First-principles data

With r2SCAN+rVV10 shifted to the HSE06 gap, we obtain for monoclinic CaAgBr₄ (space group P2₁/c, No. 14) a refractive index along the b axis at 589 nm of 1.97, a n(589 nm) at 27° from the a axis of 2.26 and a n(589 nm) at 39° from c of 2.62.

With r2SCAN, we obtain for monoclinic Li₆Bi₂O₇ (space group P2₁/c, No. 14) an electric field gradient Vzz at Bi of -18.7 ×10²¹ V/m², a bismuth electric field gradient (EFG) asymmetry parameter of 0.21, a Bi quadrupolar coupling constant CQ (absolute value) of 191 MHz and a Bi NQR frequency ν_NQR (highest line) of 31.7 MHz.

Calculations on Ra2YIrO6 (space group Fm-3m) with r2SCAN yield a number of electrons in occupied 4d states per Y atom of 1.4, a centre of gravity of the occupied Y 4d states with respect to the Fermi energy of -4.09 eV, a number of electrons in occupied 5d states per Ir atom of 6.4, a centre of gravity of the occupied Ir 5d states with respect to the Fermi energy of -4.57 eV, a number of electrons in occupied 2p states per O atom of 5.1 and a centre of gravity of the occupied O 2p states with respect to the Fermi energy of -3.48 eV.

With r2SCAN+rVV10, we obtain for orthorhombic BaRhSb₂ (space group Cmcm, No. 63) a dNN(Rh–Sb) of 2.61 Å and a dNN(Ba–Sb) of 3.58 Å.

With r2SCAN, we obtain for tetragonal SrCo₂Ge₂ (space group I4/mmm, No. 139) an avg. Bader vol. (Sr) of 17.8 Å^3, an avg. Bader vol. (Co) of 14.6 Å^3 and an avg. Bader vol. (Ge) of 21.3 Å^3.

Calculations on orthorhombic ZrSnO₄ (space group Cmmm, No. 65) with r2SCAN yield an electric field gradient Vzz at Zr of -5.11 ×10²¹ V/m², a zirconium electric field gradient (EFG) asymmetry parameter of 0.86, a Zr quadrupolar coupling constant CQ (absolute value) of 21.7 MHz, a Zr NQR frequency ν_NQR (highest line) of 5.88 MHz, an electric field gradient Vzz at Sn of 6.03 ×10²¹ V/m² and a tin electric field gradient (EFG) asymmetry parameter of 0.84.

With r2SCAN, we obtain for Ce3ONSe2 (space group C2/m) (remark: One structure of this formula that might lie lower, Ce3ONSe2 (from the Materials Project, space group Cm, with 21 atoms in its primitive cell), went uncalculated, so the energy above the hull may be too low) an energy above the ground-state hull of 2 meV per atom.

With r2SCAN+U, we obtain for Fe-langasite Sr₃Fe₃NbSi₂O₁₄ a number of electrons in occupied 2p states per O atom of 5.2 and a centre of gravity of the occupied O 2p states with respect to the top of the valence band of -2.30 eV.

With r2SCAN, we obtain for MgZrRh2 (space group Fm-3m) a second-order elastic constant C11 of 252 GPa, a second-order elastic constant C12 of 119 GPa and a second-order elastic constant C44 of 73.5 GPa.

With r2SCAN, we obtain for rhombohedral Zr₂Co₁₅Ni₂ (space group R-3m, No. 166) a calculated energy gap of 0.00 eV.

Calculations on hexagonal NiAl₆Si₂ (space group P-62m, No. 189) with r2SCAN yield a real dielectric function ε1(633 nm) of 0.76 and an imaginary relative permittivity (2nk) at 633 nm of 45.

Calculations on monoclinic La₆IrP₂S₃ (space group C2/m, No. 12) with r2SCAN+rVV10 yield a centre of gravity of the occupied P 3p states with respect to the Fermi energy of -2.49 eV, a number of electrons in occupied 3p states per S atom of 4.6 and a centre of gravity of the occupied S 3p states with respect to the Fermi energy of -4.27 eV.

With r2SCAN, we obtain for tetragonal ScHf₂Pt₉ (space group P4/mmm, No. 123) a bulk modulus B of 240 GPa.

With r2SCAN, we obtain for Na3CoO2 (space group P42/mnm) a bandgap pressure coefficient αP of 12.7 meV/GPa, a calculated band gap volume deformation potential of -0.55 eV, a calculated rate of change of the minimum vertical gap with the natural logarithm of volume of -0.55 eV, a normalized volume derivative of the magnetic moment, (V/M)(dM/dV) of 0.05 and an incompressibility K of 43.6 GPa.

With r2SCAN+U, we obtain for monoclinic Ca₂NiTeO₆ (space group P2₁/c, No. 14) a number of electrons in occupied 3d states per Ni atom of 8.2, a centre of gravity of the occupied Ni 3d states with respect to the top of the valence band of -2.52 eV, a number of electrons in occupied 5s states per Te atom of 0.7, a centre of gravity of the occupied Te 5s states with respect to the top of the valence band of -9.32 eV, a number of electrons in occupied 5p states per Te atom of 1.2 and a centre of gravity of the occupied Te 5p states with respect to the top of the valence band of -5.40 eV.

With r2SCAN+rVV10, we obtain for orthorhombic La₃SbS₆ (space group Cmc2₁, No. 36) a valence-band separation Ev1 − Ev2 of 0.29 eV.